PdRhTi4 (P4/mmm)
functional: r2SCAN meta-GGA
room-temperature resistivity: 22.6 μΩ-cm

ordered Cd0.5Hg0.5S0.25Se0.75 (P3m1)
functional: HSE06 hybrid DFT
frequency of the lowest Γ-point optical mode (negative values denote imaginary frequencies): 22.18 1/cm

NiIrSr2O6 (Fm-3m)
functional: DFT (PBEsol)
maximum phonon frequency at Γ (simulation cell): 749.8 1/cm
highest spin moment of any atom: 1.711 Bohr magnetons

HgW8 (I4/mmm), using the Ta8Hg cell parameters
functional: r2SCAN meta-GGA
frequency of the lowest Γ-point optical mode (negative values denote imaginary frequencies): -40.92 1/cm

GaZn2AuLa (Imm2)
functional: DFT (PBEsol)
DOS within ~0.2 eV of E_F: 0.600 states/eV per atom
arithmetic mean of the Voigt and Reuss shear moduli: 24.67 GPa
Young's modulus E in the Hill approximation: 67.87 GPa
direction-averaged Drude plasma frequency: 4.966 eV
ρ × λ (directional average): 12.39 10⁻¹⁶ Ω m²
Poisson's ratio ν_H in the Hill approximation: 0.376

MgZrRhIn (F-43m)
functional: DFT (PBEsol)
elastic Debye temperature θ_D: 253.9 K

Hg4MgSe2Te3 (Imm2)
functional: PET-OMat-S (machine-learned potential)
bulk modulus K: 36 GPa

InAuZr (F-43m)
functional: DFT (PBEsol)
cell volume per atom: 22.0 Å³/atom

antiperovskite AlTi3C, under biaxial strain of +1.2% in the (001) plane
functional: r2SCAN meta-GGA
DOS within ~0.2 eV of E_F: 0.592 states/eV per atom
energy relative to the unstrained structure: 4.853 meV atom⁻¹
⟨σ_∥⟩ (tension positive): 4.296 GPa

ordered Hg0.25Zn0.75Se0.25S0.75 (Pmm2)
functional: DFT (PBEsol)
polycrystalline shear wave velocity: 2.222 km/s
elastic Debye temperature θ_D: 267.2 K

MgSnO3 (R32)
functional: GW (G0W0 from r2SCAN)
calculated direct band gap: 4.644 eV

CaNa2O2 (P-3m1)
functional: WC
cell volume per atom: 13.8 Å³/atom

ordered Mg0.4Hg0.6S0.2Te0.8 (R3m)
functional: HSE06 hybrid DFT
calculated band gap: 0.34 eV

Ag4SrSb2 (R-3m), +2% uniaxial deformation along [11-20]
functional: r2SCAN meta-GGA
lattice constant c: 25.27 Å
density ρ: 7.639 g cm⁻³
nearest-neighbor distance averaged over all atoms: 2.904 Å
shortest Sr–X distance (X in the first shell): 3.376 Å
maximum distance from Sr to its first-shell neighbors: 3.826 Å
mean transverse normal strain: -0.722 %
observed: unstrained Ag4SrSb2 (trigonal CaCu4P2-type, R-3m): a = 4.74, c = 25.029 Å (hexagonal setting, X-ray diffraction)

ordered LiBa0.5Sr0.5Sb (P-3m1)
functional: N12
cell volume per atom: 28.7 Å³/atom

ordered Zn0.5Cd0.5SnP1.5As0.5 (P1)
functional: HSE06 hybrid DFT
calculated band gap: 1.13 eV